Calculated properties

Crystal, Symmetry, Case, Functional, Remark, Result, experiment
half-Heusler IrMnSb, F-43m, -, PBEsol+SOC, -, magnetic moment 1.0 μB/atom, saturation moment per atom = 1.27 μB (C1_b half-Heusler)
Fe3Ni5Zn2, P4/mmm, "(001) plane strained biaxially by +1.5%, remaining dimensions unchanged", PET-OMat-S (machine-learned potential), -, "energy relative to the unstrained cell 5.186 meV/atom; mean in-plane stress, positive in tension 4.641 GPa", -
low cristobalite (silica), -, -, SevenNet-0 (machine-learned potential), -, energy relative to the C2/c structure -9.03 meV/atom, -
CNTa2, C2/m, -, DFT-r2SCAN, -, volume 11 Å³/atom, -
Pt2SSe3, Pm, -, GFN1-xTB (tight binding), doubtful: it relaxed to a cell whose proportions differ from the given one's by over 8%, volume 19 Å³/atom, -
Hf2N5Ti3, I4/mmm, +2.25% strain applied along the [100] axis, PET-MAD-S 1.6 (machine-learned potential), -, "energy relative to the unstrained cell 5.132 meV/atom; uniaxial stress, positive in tension 6.905 GPa", -
Ga3N4Y, Pc, -, DFT-PBE, -, volume 13 Å³/atom, -
CuMgZn, Imma, +3.6% strain applied along the [100] axis, DFT (LDA), -, density of states within about 0.2 eV of the Fermi level 0.242 states/eV per atom, -
HgSe6Zn5, Pm, -, DFT-PBEsol, -, formation energy -0.6 eV/atom, -
LiAlO2, I4/mmm, at 8 GPa, r2SCAN+D3(BJ), -, volume 10 Å³/atom, LiAlO2 (P41212) at ambient pressure: volume = 10.52 Å³/atom (diffraction)
AlIn2P3, Cc, -, revTPSS, -, computed band gap 1.6 eV, -
Cu3TaAs2I2, Cmm2, +0.75% biaxial strain in the (010) plane, DFT-PBE, -, hole mass (harmonic mean over directions) 0.429 m_e, -
N4OSSi4, Cm, -, SevenNet-0+D3(BJ) (machine-learned potential), without LO-TO splitting, highest zone-center phonon 1006 cm-1, -
CrMnS2, Imm2, -, DFT (LDA), -, magnetic moment 1.7 μB/atom, -
Cd2HgS3, I-4m2, +2% biaxial strain in the (001) plane, HSE06@PBE, "doubtful: the k-mesh, or the interpolation on it, may be too coarse", computed band gap 1.3 eV, -
wurtzite BeTe, P63mc, -, DFT-PBE, -, computed smallest direct gap 2.717 eV, "BeTe (zinc blende, F-43m): smallest direct gap = 4.1 eV (300 K, optical reflection)"
O6Si2Ti, C222, +1% strain applied along the [100] axis, rigid-ion Morse (force field), -, volume 16 Å³/atom, -
Ag3AuIn, R3m, -, DFT-PBEsol, -, lattice constant a 2.970 Å; lattice constant c 35.12 Å; density 11.80 g/cm³; mean distance to the nearest neighbour 2.872 Å; shortest distance from In to its first shell of neighbours 2.970 Å; longest distance from In to its first shell of neighbours 2.985 Å, -
tantalum diselenide (TaSe2), -, ultrathin sheet, DFT-PBEsol, -, mean distance to the nearest neighbour 2.585 Å; height between the outermost atoms 3.313 Å; lattice constant a 3.438 Å; mean distance from the Se site to its 3 nearest neighbours 2.585 Å, -
IrLaSi3, I4mm, -, DFT-PBE, -, volume 18 Å³/atom, volume = 17.99 Å³/atom (diffraction)
Pb4SSe2Te, R3m, -0.5% biaxial strain in the (0001) plane, PET-OMat-S (machine-learned potential), -, "energy relative to the unstrained cell 0.244 meV/atom; mean in-plane stress, positive in tension -0.269 GPa", -
LaLi4Rb, P6/mmm, -1% strain applied along the [0001] axis, DFT-PBEsol, without LO-TO splitting, highest zone-center phonon 310 cm-1, -
PbSnS2, R-3m, -, DFT-PBE, without LO-TO splitting, highest zone-center phonon 220 cm-1, -
Co2Cu2AlGaAs2, Pm, +1.2% biaxial strain in the (100) plane, DFT-r2SCAN, -, density of states within about 0.2 eV of the Fermi level 0.387 states/eV per atom, -